RhSn2 (space group Cmce), -1% biaxial strain in the (010) plane; PBEsol; volume: 20.0 Å³ per atom [observed: unstrained RhSn2 (I4/mcm): volume 19.37 Å³/atom (diffraction)]
Ni₂CuAl₄ (space group R3̄m); r2SCAN+rVV10; volume: 14.7 Å³ per atom
ZnAsP (space group I2₁2₁2₁); PET-OMat-S (machine-learned potential); volume: 20.6 Å³ per atom
Fe₃Al (space group Fm3̄m), -2% equibiaxial strain in (111); PBEsol; volume: 11.0 Å³ per atom